r2SCAN+rVV10 predicts that VF2 (P42/mnm, No. 136) has a maximum on-site magnetic moment of 2.24 μ_B, a μ_0M_s of 0.00 T and an energy gain of the FM state over the most stable alternative spin configuration of -8 meV per magnetic atom. Boltzmann equation in r2SCAN gives FeCaOSe (Pnma, No. 62) (remark: without scattering by spins) a ratio of κL in the most conductive direction to that in the least conductive at 300 K (Boltzmann transport, r²SCAN) of 1.41, a lattice contribution to the thermal conductivity along the least conducting axis at 300 K, calculated by solving the BTE with the r²SCAN functional of 4.00 W/(m·K) and a r²SCAN-calculated mean κph at 300 K of 4.9 W/(m·K). In experiments on BaTeO3 (P21/m), the band gap is 3.7 eV (powder, diffuse reflectance). DD-r2SCANH with spin-orbit coupling gives BaTeO3 (P21/m, No. 11) a calculated E_gap of 4.9 eV. r2SCAN predicts that Sc4SiS2 (Cmcm, No. 63) has a ⟨ε2^inter⟩ (λ = 800–2500 nm) of 25.5, an average 700–1350 nm optical absorption per particle volume for a small spherical nanoparticle in water of 9.3 μm² per μm³ and an average 400–700 nm optical absorption per particle volume for a small spherical nanoparticle in water of 18.7 μm² per μm³. r2SCAN predicts that a (001)-oriented surface of Zr2Cd3O7 (Cmc21, No. 36) has a surface energy σ of 1.2 J/m2. r2SCAN+U gives Pt3CdO6 (Cmmm, No. 65) an average volume per atom of 12 A^3/atom. r2SCAN+rVV10 predicts that AgZn2GaSe2S2 (Cm) has an average volume per atom of 22 A^3/atom. r2SCAN predicts that InTi4N3 (P63/mmc) has a density of 6.12 g/cm³, an energy above the convex hull of competing phases of -13 meV per atom, a cohesive energy of 6.02 eV per atom and a DOS(EF) of 0.23 per eV per atom.